| Formula | Symmetry | System | Method | Remark | Result | experimental value |
|---|---|---|---|---|---|---|
| Ir3Rb2CsS6 | Cm, no. 8 | - | MS-B86bl | - | volume per atom 22.0 Å³/atom | - |
| AlTi2C | R-3m, no. 166 | (11-20) biaxial strain, ε = -1.5% | PET-OMat-S (machine-learned potential) | - | energy difference ΔE with respect to the unstrained lattice 6.140 meV per atom; ⟨σ∥⟩ (tension positive) -4.777 GPa | - |
| ScLaS3 | Cmcm, no. 63 | - | DD-RSH-CAM | - | calculated bandgap energy 1.51 eV | - |
| CoSbS4 | C2/m, no. 12 | - | r2SCAN+rVV10 | without LO-TO splitting | top zone-centre optical mode 383 cm^-1 | - |
| ZnMnSe2 | P-4m2, no. 115 | - | LDA+U | - | magnetic moment 0.00 μ_B/atom | - |
| InCuAgSc | F-43m, no. 216 | (001) biaxial strain, ε = -2% | SG4 | - | volume per atom 17.2 Å³/atom | - |
| Al3BN4 | P-43m, no. 215 | (110) biaxial strain, ε = -0.5% | MS0 | - | volume per atom 9.1 Å³/atom | - |
| MgPd5Se | P4/mmm | - | LDA | - | electronic density of states near the Fermi level (within about 0.2 eV) 0.297 states/eV per atom | - |
| ZnAu2MgCa | F222, no. 22 | - | HSE06 | - | electronic density of states near the Fermi level (within about 0.4 eV) 0.363 states/eV per atom | - |
| AuGeAs2 | C2/m, no. 12 | (100) biaxial strain, ε = +3% | r2SCAN | - | unit cell dimension a 11.27 Å; unit cell dimension b 3.772 Å; c 4.270 Å; density 8.189 g cm⁻³; mean nearest-neighbour distance 2.570 Å; shortest center-to-vertex distance in the Au coordination polyhedron 2.528 Å | - |
| SnCdAg2S2Se2 | Fmm2, no. 42 | - | PBEsol | - | volume per atom 25.4 Å³/atom | - |
| ZnLi2AsS4 | I-42m, no. 121 | - | SG4 | - | formation enthalpy -0.60 eV/atom | - |
| arsenic triselenide | C2/m, no. 12 | - | r2SCAN+D3(BJ) | - | unit cell dimension a 13.64 Å; unit cell dimension b 3.730 Å; c 9.489 Å; density 5.338 g cm⁻³; mean nearest-neighbour distance 2.480 Å; β (conventional cell) 94.89 degrees | a = 13.37, b = 3.73, c = 9.31 Å (powder, diffraction, on the paper's own axes); As2Se3 (amorphous): density = 4.62 g/cm³ (290 K) |
| IrRuEuGe2 | F222, no. 22 | - | PBEsol | - | volume per atom 17.9 Å³/atom | - |
| Ag2PdY3 | P4/mmm, no. 123 | under 1.5 GPa | r2SCAN | - | electronic density of states near the Fermi level (within about 0.2 eV) 0.665 states/eV per atom | - |
| Ga3InAs4 | Pmm2, no. 25 | - | r2SCAN | - | lowest zone-center optical phonon frequency (negative if imaginary) 58.45 cm^-1; lattice thermal conductivity (κxx + κyy + κzz)/3 at room temperature 21.87 W/mK; mean phonon thermal conductivity κph at room temperature, excluding phonon-isotope scattering 22.08 W/mK | - |
| Al3GaN4 | Amm2, no. 38 | [100] axis strained by +2%, remaining dimensions unchanged | PBEsol | - | energy difference ΔE with respect to the unstrained lattice 5.007 meV per atom; uniaxial stress (tension positive) 7.497 GPa | - |
| AlIn2ScN4 | P2/m, no. 10 | - | PET-OMAD-S (machine-learned potential) | - | formation enthalpy -0.68 eV/atom | - |
| BeSrBaAs2 | Cm, no. 8 | - | PBEsol | - | volume per atom 27.6 Å³/atom | - |
| Ga2Al3PBi4 | R3m, no. 160 | - | optB88-vdW | - | electronic density of states near the Fermi level (within about 0.2 eV) 0.058 states/eV per atom | - |
| TlAsS2 | R3m | - | HSE06 | - | density 6.106 g cm⁻³; mean nearest-neighbour distance 2.669 Å; unit cell dimension a 3.741 Å; c 23.11 Å; mean distance between the sulfur site and the 3 closest atoms 2.584 Å | TlAsS2 (lorandite, P21/c): density = 5.5 g/cm³ |
| CsGeFBr2 | P21/m, no. 11 | - | PET-MAD-S 1.6+D3(BJ) (machine-learned potential) | - | Γ-point frequency of the computational cell's topmost phonon branch 499.6 cm^-1 | - |
| HfSn3Zr4N2 | Fmmm | - | HSE06 | - | calculated bandgap energy 0.00 eV | - |
| In2CuPSe2 | I-4m2, no. 119 | under 4 GPa | PBEsol | - | calculated bandgap energy 0.00 eV | - |